Computed values

| formula | space group | case | observed | functional | remark | result |
|---|---|---|---|---|---|---|
| C12H12Cl4CuN2 | P-1 | - | - | N12 | - | maximum site-projected spin moment 0.442 μB |
| Sc4CoCu3 | P4/mmm | - | - | PBEsol | doubtful | maximum site-projected spin moment 0.502 μB |
| CsPuCO5 | P6_3/mmc | - | - | HSE06 | - | maximum site-projected spin moment 3.264 μB |
| Cu2CoSnS4 | Fmm2 | -1% uniaxial strain along [010] | - | PBEsol | - | maximum site-projected spin moment 1.856 μB; strain energy per atom 0.562 meV atom⁻¹; uniaxial normal stress (compression negative) -0.899 GPa |
| C12H24MnN6O2S4 | P2_1/c | - | - | r2SCAN+D3(BJ) | - | maximum site-projected spin moment 4.344 μB |
| Fe2Pt3Pd2 | C2/m | spins parallel | - | r2SCAN | - | maximum site-projected spin moment 3.361 μB |
| CoCu3 | Pm-3m | spins tetrahedral | - | AM05 | - | maximum site-projected spin moment 1.246 μB; energy relative to the state initialized with parallel spins 40.65 meV per Co atom |
| vanadium(III) bromide | C2/m | spins alternating (001) planes | - | HSE06+D3(BJ) | - | maximum site-projected spin moment 1.908 μB; energy relative to the ferromagnetically initialized configuration -0.15 meV per V atom |
| TiMnO3 | R3c | at 2.5 GPa | TiMnO3 (R3c) at ambient pressure: ordered moment 3.9 μB (for Mn, at 2 K, by neutron diffraction) | LDA+U | - | maximum site-projected spin moment 4.554 μB |
| Na2LiFeH6 | P-3m1 | spins parallel | - | PBEsol+SOC | - | maximum site-projected spin moment 1.082 μB; largest absolute orbital contribution to an atom's magnetic moment 0.259 μB |
| alpha-oxygen (O) | - | - | - | rVV10+SOC | - | maximum site-projected spin moment 0.809 μB; largest absolute orbital contribution to an atom's magnetic moment 0.001 μB |
| Ba2FeF6 | I4/mmm | - | ordered moment 3.46 μB (for Fe, 4.2 K) | mBEEF | - | maximum site-projected spin moment 3.709 μB |
| CsVAs2O7 | C2 | - | - | HSE06 | - | maximum site-projected spin moment 1.874 μB |
| YUO4 | P4/mmm | +1.6% biaxial strain in the (001) plane | - | r2SCAN | - | maximum site-projected spin moment 0.977 μB; strain energy per atom 9.742 meV atom⁻¹; average in-plane stress (tensile positive) 7.545 GPa |
| PuCl3 | - | sheet | - | r2SCAN | - | maximum site-projected spin moment 4.708 μB |
| CoIn2TiO6 | R3 | +2.25% biaxial strain in the (0001) plane | - | HSE12s | - | maximum site-projected spin moment 2.762 μB |
| rubidium tetrafluoromanganate(II) | I4/mmm | - | - | LDA+U | - | maximum site-projected spin moment 4.664 μB |
| C36H22Br3N10 | P-1 | - | - | HSE06+D3(BJ) | - | maximum site-projected spin moment 0.089 μB |
| KNaMnCl6 | C2 | spins up-up-down | - | PBEsol | - | maximum site-projected spin moment 2.672 μB; energy difference ΔE with respect to the FM-initialised solution -0.603 meV per Mn atom |
| CuFeS2 | I-4 | +3% uniaxial strain along [001] | unstrained CuFeS2 (chalcopyrite, tetragonal, I-42d): ordered moment 3.57 μB (for Fe, 4.2 K, powder neutron diffraction) | r2SCAN | - | maximum site-projected spin moment 3.265 μB |
| A-gadolinium oxide | - | +3.6% shear strain between [11-20] and [1-100] | - | PBEsol | - | maximum site-projected spin moment 6.778 μB; strain energy per atom 2.795 meV atom⁻¹; shearing stress (τ) 1.826 GPa |
| RbFeF6 | R-3m | spins parallel | - | EV93 | - | maximum site-projected spin moment 2.383 μB |
| Ba3NiNb2O9 | P-3m1 | -1.5% uniaxial strain along [11-20] | unstrained Ba3NiNb2O9 (P-3m1): ordered moment 1.81 μB (for Ni, 2 K, neutron powder diffraction) | HSE06 | - | maximum site-projected spin moment 1.742 μB |
| UGeO4 | I4_1/amd | - | - | EV93 | - | maximum site-projected spin moment 1.991 μB |
| C8H28F6N2O4V2 | P-1 | at 1 GPa | - | HSE06+D3(BJ) | - | maximum site-projected spin moment 1.048 μB |
| rhombohedral BiFeO3 | R3c | +2% biaxial strain in the (11-20) plane | unstrained BiFeO3 (R3c): ordered moment 3.75 μB (for Fe) | mTASK | - | maximum site-projected spin moment 4.184 μB |
| FeMoS4Cl | P4/nmm | - | - | HSE06 | - | maximum site-projected spin moment 3.189 μB |
| V3ReS6Se2 | Imm2 | on the lattice of Ta3ReS6Se2 | - | HSE06+D3(BJ) | - | maximum site-projected spin moment 1.238 μB |
| BaVCl6 | R-3 | spins up-up-down | - | HSE06 | - | maximum site-projected spin moment 1.028 μB |
| manganese carbonate | P2/c | spins parallel | MnCO3 (calcite, R-3c): ordered moment 5 μB (for Mn) | PBEsol | - | maximum site-projected spin moment 4.491 μB |
| Ru2Ir9Co | P4/mmm | - | - | r2SCAN | doubtful | maximum site-projected spin moment 1.912 μB |
| Li2InNiF8 | Cmmm | - | - | r2SCAN | - | maximum site-projected spin moment 0.905 μB |